DFT results

HSE06 + spin-orbit coupling predicts that mobile holes (h⁺) in barium ditelluride (BaTe$_{2}$) (space group Pnma, orthorhombic) has a maximum power factor per unit relaxation time (PF/τ) at 300 K of 12 ×10¹⁰ W/(m K² s), a maximum power factor per unit relaxation time (PF/τ) at 600 K of 22 ×10¹⁰ W/(m K² s) and a maximum power factor per unit relaxation time (PF/τ) at 900 K of 27 ×10¹⁰ W/(m K² s).
r2SCAN+rVV10 and r2SCAN predicts that BiInS$_{3}$ (space group P2$_{1}$/m, monoclinic) has an electron Fröhlich parameter α$_{e}$ of 1.01, an electron-polaron binding energy E$_{b}$ of 30 meV, an effective mass of the electron polaron of 0.37 m_e, a Fröhlich polaron coupling constant for holes of 1.61, a polaronic binding energy of a hole of 49 meV and a m$_{pol}$ (holes) of 1.1 m_e.
r2SCAN+rVV10 predicts that ZrSn$_{2}$Se$_{4}$ (space group Pbam, orthorhombic) (remark: without LO-TO splitting) has a highest Γ-point phonon frequency of 229 cm-1.
DFT-HSE06 gives the Al 2p3/2 core level of τ-MnAl (space group P4/mmm) a binding energy relative to the Fermi level of 72.26 eV.
DFT-r2SCAN gives NiPdGe (space group P4/nmm, tetragonal) a thermal pressure coefficient along the a axis at 300 K of 6.1 MPa/K, a thermal pressure coefficient along the b axis at 300 K of 6.1 MPa/K and a temperature derivative of thermal pressure in the c direction at 300 K of 6.8 MPa/K.
r2SCAN+rVV10 gives CsTbCdSe$_{3}$ (space group Cmcm, orthorhombic) (T = 600 K) a single-grain lattice thermal conductivity κ$_{l}$ (a axis, 100 nm grain) of 0.81 W/(m K), a lattice thermal conductivity κ$_{L}$ of an individual 100 nm crystallite along the b axis of 0.27 W/(m K) and a c-axis lattice thermal conductivity of a single 100 nm grain of 0.63 W/(m K).
DFT-r2SCAN predicts that magnesium metasilicate post-perovskite (space group Cmcm, orthorhombic) has a highest phonon frequency ω$_{max}$ of 948 cm-1, an ω$_{LO}$,max at Γ of 948 cm-1, an arithmetic mean of the phonon frequencies of 489 cm-1, a θ$_{D}$ (from mean phonon frequency) of 938 K, a maximum phonon gap of 0 cm-1 and a ZPE of 90.9 meV/atom. Experimentally, MgSiO3 (Pbca) has a Debye temperature of 732 K (single crystal, from elastic constants, mean sound speed from measured single-crystal elastic constants).
HSE06 + spin-orbit coupling predicts that mobile holes (h⁺) in ordered BeSn$_{0.5}$Ge$_{0.5}$P$_{2}$ (space group I-4, tetragonal) has a S (600 K, doping 1e+18 cm⁻³) of 574 μV K⁻¹, a S (600 K, doping 1e+19 cm⁻³) of 379 μV K⁻¹, a S (600 K, doping 1e+20 cm⁻³) of 202 μV K⁻¹ and a S (600 K, doping 1e+21 cm⁻³) of 77 μV K⁻¹.
r2SCAN + spin-orbit coupling gives n-type carriers in antifluorite dipotassium hexachloroplatinate a S (600 K, doping 1e+18 cm⁻³) of -626 μV K⁻¹, a S (600 K, doping 1e+19 cm⁻³) of -428 μV K⁻¹, a S (600 K, doping 1e+20 cm⁻³) of -236 μV K⁻¹ and a S (600 K, doping 1e+21 cm⁻³) of -80 μV K⁻¹.
HSE06 + spin-orbit coupling predicts that mobile holes (h⁺) in SrV$_{2}$O$_{2}$F$_{8}$ (space group C2/m, monoclinic) (remark: The holes are so heavy that they may hop rather than move in bands, which the calculation assumes) has a S (300 K, doping 1e+18 cm⁻³) of 811 μV K⁻¹, a S (300 K, doping 1e+19 cm⁻³) of 613 μV K⁻¹, a S (300 K, doping 1e+20 cm⁻³) of 414 μV K⁻¹ and a S (300 K, doping 1e+21 cm⁻³) of 217 μV K⁻¹.
DFT-r2SCAN gives TiGe$_{2}$O$_{6}$ (space group C2/c, monoclinic) (T = 600 K) a κ$_{L}$ of 1.8 W/(m K), a lattice thermal conductivity κ$_{l}$ in the absence of isotopic disorder of 1.8 W/(m K), a lattice thermal conductivity of a polycrystal with 100 nm grains of 1.7 W/(m K), a thermal diffusivity α (lattice only) of 0.61 mm²/s, a ρc_v of 2.89 MJ/(m³ K) and an anharmonic phonon linewidth as a percentage of phonon frequency (weighted by heat capacity) of 6.5.
r2SCAN+rVV10 and r2SCAN gives BaAg$_{2}$SnSe$_{4}$ (space group I222, orthorhombic) (remark: signs depend on the cell's orientation) a piezoelectric modulus e$_{14}$ of -0.04 C/m², a piezoelectric modulus e$_{25}$ of -0.13 C/m² and a piezoelectric modulus e$_{36}$ of -0.13 C/m².
DFT-r2SCAN gives Sr3Au2 (space group R-3) a Sr c-axis RMS displacement at 298 K of 0.134 Å, a Sr RMS displacement ⊥ c at 298 K of 0.134 Å, an Au c-axis RMS displacement at 298 K of 0.146 Å and an Au RMS displacement ⊥ c at 298 K of 0.149 Å.
r2SCAN + spin-orbit coupling predicts that ordered AgTe$_{0.5}$Se$_{0.5}$ (space group Cm, monoclinic) (remark: The undoped crystal's own electrons and holes change the coefficient by 10 μV/K or more up to 10²¹ per cm³ at 300 K, up to 10²¹ at 600 K and up to 10²¹ at 900 K, and the second set's often at heavier doping and lower temperature too. Those values, of which some even have their sign reversed, hang on the overlap, and on giving electrons and holes the same relaxation time. r2SCAN can close a real gap. HSE06 gives these bands no gap) has an intrinsic carrier concentration at 300 K of 6.9e+20 cm^-3, an intrinsic carrier concentration at 600 K of 7.2e+20 cm^-3 and an intrinsic carrier concentration at 900 K of 7.8e+20 cm^-3.
DFT-r2SCAN predicts that tetragonal diruthenium trisilicide (space group P-4c2, tetragonal) has a max. thickness-shear k² of 4.8 %, a largest thin-film piezoelectric coefficient e$_{31}$,f of 3.83 C/m² and a maximum thin-film energy harvesting figure of merit of 12.5 GPa.
DFT-r2SCAN gives K$_{2}$UGeO$_{6}$ (space group P4$_{2}$/m, tetragonal) a static dielectric constant κ of 16.0.
r2SCAN + spin-orbit coupling predicts that n-type carriers in BaSb (space group P-62m, hexagonal) (remark: The undoped crystal's own electrons and holes change the coefficient by 10 μV/K or more up to 10¹⁹ per cm³ at 600 K and up to 10¹⁹ at 900 K, and the second set's often at heavier doping and lower temperature too. Those values hang on the gap, and on giving electrons and holes the same relaxation time. r2SCAN usually makes a gap too narrow. HSE06 gives these bands a gap of 0.51 eV) has a (PF/τ)_max (300 K, abs(S) ≥ 100 μV/K) of 12 ×10¹⁰ W/(m K² s) and a (PF/τ)_max (600 K, abs(S) ≥ 100 μV/K) of 46 ×10¹⁰ W/(m K² s).
HSE06 + spin-orbit coupling predicts that electrons in Cs2GeSe4 (space group C2/m) has a S (300 K, doping 1e+18 cm⁻³) of -580 μV K⁻¹, a S (300 K, doping 1e+19 cm⁻³) of -382 μV K⁻¹, a S (300 K, doping 1e+20 cm⁻³) of -189 μV K⁻¹ and a S (300 K, doping 1e+21 cm⁻³) of -23 μV K⁻¹.
DFT-r2SCAN predicts that erbium oxide hydroxide (ErO(OH)) (space group P2$_{1}$/m, monoclinic) has a highest phonon frequency ω$_{max}$ of 3816 cm-1, an ω$_{LO}$,max at Γ of 3816 cm-1, an arithmetic mean of the phonon frequencies of 642 cm-1, a θ$_{D}$ (from mean phonon frequency) of 1231 K, a maximum phonon gap of 2951 cm-1 and a ZPE of 119.3 meV/atom.
r2SCAN + spin-orbit coupling gives n-type carriers in YSiF$_{7}$ (space group P2$_{1}$, monoclinic) (remark: The electrons are so heavy that they may hop rather than move in bands, which the calculation assumes) a S (600 K, doping 1e+18 cm⁻³) of -777 μV K⁻¹, a S (600 K, doping 1e+19 cm⁻³) of -579 μV K⁻¹, a S (600 K, doping 1e+20 cm⁻³) of -380 μV K⁻¹ and a S (600 K, doping 1e+21 cm⁻³) of -182 μV K⁻¹.
r2SCAN and r2SCAN+rVV10 predicts that SiSeS (space group Ima2, orthorhombic) has an index of refraction for a-polarized light of 2.301, a n (E ∥ b) of 1.972 and a refractive index n$_{c}$ (E ∥ c) of 1.912.
r2SCAN + spin-orbit coupling gives arsenopyrite-type RhP2 (space group P21/c) (remark: The undoped crystal's own electrons and holes change the coefficient by 10 μV/K or more up to 10¹⁹ per cm³ at 600 K and up to 10¹⁹ at 900 K, and the second set's often at heavier doping and lower temperature too. Those values hang on the gap, and on giving electrons and holes the same relaxation time. r2SCAN usually makes a gap too narrow. HSE06 gives these bands a gap of 0.81 eV) an intrinsic conductivity per unit relaxation time (σ/τ) along the best-conducting principal axis at T = 300 K of 0.00088 ×10¹⁸ per Ω m s, an intrinsic conductivity per unit relaxation time (σ/τ) along the best-conducting principal axis at T = 600 K of 0.22 ×10¹⁸ per Ω m s, an intrinsic conductivity per unit relaxation time (σ/τ) along the best-conducting principal axis at T = 900 K of 1.8 ×10¹⁸ per Ω m s, a second-highest principal conductivity over scattering time at 300 K without doping of 0.00064 ×10¹⁸ per Ω m s, a second-highest principal conductivity over scattering time at 600 K without doping of 0.15 ×10¹⁸ per Ω m s and a second-highest principal conductivity over scattering time at 900 K without doping of 1.2 ×10¹⁸ per Ω m s.
DFT-r2SCAN predicts that Y6RhO12 (space group R-3) has a root-mean-square displacement of Y along one axis at 0 K of 0.035 Å, a root-mean-square displacement of Rh along one axis at 0 K of 0.030 Å and a root-mean-square displacement of O along one axis at 0 K of 0.056 Å.
DFT-HSE06 gives potassium hexahydroxostannate(IV) (K$_{2}$Sn(OH)$_{6}$) (space group R-3, rhombohedral) an electronic dielectric constant of 2.54, a refractive index (RI) of 1.59, an optical anisotropy Δn of 0.026, a sub-gap reflectivity R of 0.052 and an α$_{e}$ of 12.6 Å³ per formula unit.